compound & symmetry & system & measured & theory & remark & result \\
\hline
ordered Hf$_{0.25}$Ti$_{0.75}$O$_2$ & No. 121 & - & - & AM05 & doubtful: it includes the strain energy of another functional's geometry & E$_{mix}$ (ref. HfO$_2$ and TiO$_2$, both P42/nmc) -9.548 meV per atom \\
HfCo$_2$ & No. 227 & neutral Co$_{\mathrm{Hf}}$ defect, hafnium-rich, 24 atoms/cell & - & PBE+rVV10L & doubtful: it includes the strain energy of another functional's geometry & formation enthalpy 1.46 eV \\
(100)-oriented α-cristobalite silicon(IV) oxide surface & No. 96 & 7.6 Å thick film & SiO2 (amorphous): ionisation energy 9.4 eV & HSE06@PBE & - & IP 9.39 eV \\
(11$\bar{2}$0)-oriented InAlO$_3$ surface & No. 160 & 11.4 Å thick film & - & LDA & - & E$_{vac}$ − E$_{CBM}$ 5.19 eV \\
(100)-oriented ordered Mg$_{0.5}$Zn$_{0.5}$O surface & No. 31 & 4.9 Å thick film & Mg0.5Zn0.5O (alloy, P63mc): band gap 4.5 eV (film) & PW91 & - & theoretical band gap E$_g$ 2.42 eV \\
(100)-oriented ordered Ba$_{0.5}$Sr$_{0.5}$ZrO$_3$ surface & No. 121 & 11.8 Å thick film & - & PBE & - & IP 5.76 eV \\
ordered Mg$_{0.5}$Zn$_{0.5}$SiO$_3$ & No. 146 & - & - & PBE & - & directionally averaged hole effective mass (harmonic mean) 2.788 m0; polycrystalline shear modulus in the Voigt-Reuss-Hill approximation 102.9 GPa; Hill Young's modulus E$_H$ 263.0 GPa; highest zone-center phonon frequency of the computed cell 783.0 cm-1; E$_{mix}$ (ref. ZnSiO$_3$ and MgSiO$_3$, both R32) -9.586 meV per atom; Poisson's ratio (Voigt–Reuss–Hill average) 0.278 \\
(110)-oriented B2 ScRu surface & No. 221 & 18.2 Å thick film & - & SevenNet-l3i5 (machine-learned potential) & - & surface formation energy 1.53 J/m^2 \\
indium metal (In) & - & film with its surfaces parallel to the (0001) planes, thickness ~14 Å, Ag replacing the outermost In atoms & - & LDA & doubtful & DOS within ~0.2 eV of E$_F$ 0.317 states/eV per atom \\
chromium sesquioxide (Cr$_2$O$_3$) & No. 167 & neutral H$_{\mathrm{i}}$ defect, chromium-rich, 40 atoms/cell & - & PBEsol & - & formation enthalpy 1.67 eV \\
(11$\bar{2}$0)-oriented hexagonal molybdenum monophosphide surface & - & 8.1 Å thick film & - & PBEsol & doubtful: it includes the strain energy of another functional's geometry & surface formation energy 2.73 J/m^2 \\
HgZnSeTe & R3m & Cu substituting for Hg, 1 in 7 & - & r2SCAN & doubtful & energy of substitution 0.43 eV \\
rutile GeO2 & P42/mnm & (100) surface, 13.3 Å film & - & revPBE+D3(BJ) & - & IP 8.23 eV \\
(100)-oriented YTeF surface & No. 129 & 6.1 Å thick film & - & LDA & - & E$_{vac}$ − E$_{CBM}$ 3.15 eV \\
ordered TaW$_{0.5}$Mo$_{0.5}$P$_2$ & No. 38 & neutral V$_{\mathrm{P}}$ defect (next to 1 Mo, 4 Ta and 1 W), 24-atom supercell, referenced to the pure elements & - & r2SCAN & - & formation enthalpy 3.94 eV \\
(001)-oriented β-TaNO surface & - & 5.1 Å thick film & - & PBEsol & - & IP 6.93 eV \\